DFT results

Pt7Cu [No. 225], Mg incorporated on the Pt sublattice (Mg_Pt) (next to 2 Cu and 10 Pt), 1 in 28
functional: vdW-DF2
remark: doubtful: it includes the strain energy of another functional's geometry
ΔE_sub: -2.49 eV

RhCu7 [No. 225], neutral Cu-on-Rh antisite (Cu_Rh), 32-atom cell
functional: TM
DOS within ~0.4 eV of E_F: 0.404 states/eV per atom

FePd2Cu [P4/mmm]
functional: DFT (PBEsol)
atomic volume: 13.1 Å³ per atom

Ho2CF2 [P-3m1], (11-20) surface, 7.2 Å film
functional: DFT (PBEsol)
electron affinity: 2.69 eV

Sr2BN2F [No. 62], In incorporated on the Sr sublattice (In_Sr) (9-fold site), 1 in 16
functional: DFT (r2SCAN)
unit-cell parameter a: 9.857 Å
unit-cell parameter b: 3.910 Å
length of lattice vector c: 10.24 Å
average nearest-neighbor distance at the 9-coordinate dopant site: 2.761 Å
ΔV_atom/V_atom: 0.372 %

ZnV2O4 [I41/amd]
functional: HSEsol
remark: not the ground state
max. atomic spin moment m_s: 1.643 μ_B
experimental value: ordered moment 0.65 μB (for V, 1.8 K, neutron powder diffraction)

MoN [P63/mmc], Ag substituting for Mo (site 2 of 2), 1 in 16
functional: BEEF-vdW
DOS within ~0.4 eV of E_F: 0.450 states/eV per atom

K2NaGaAs2, (010) film, about 7 Å thick, with Cs for the outermost K
functional: hybrid DFT (HSE06)
calculated lowest direct bandgap: 0.939 eV

Au5Cu3Ni [No. 42]
functional: SevenNet-0 (machine-learned potential)
bulk modulus B: 147 GPa

3R-AgAlO2(10-10) slab, 4.2 Å film
functional: AM05
vacuum work function: 5.48 eV

Cs2IrPdO6 [No. 164], neutral Cs self-interstitial (Cs_i), 30-atom cell, from the pure elements
functional: DFT (r2SCAN)
remark: not the ground state
defect formation enthalpy ΔH_f: 0.07 eV

WVO4 [No. 109]
functional: r²SCAN+D3(BJ)
atomic volume: 10.3 Å³ per atom